First-principles data

monoclinic VP2O7 (P21/m) by PBE -> volume 10.4 Å³ per atom; vs lab value: VP2O7 (P21): volume = 12.38 Å³/atom (diffraction)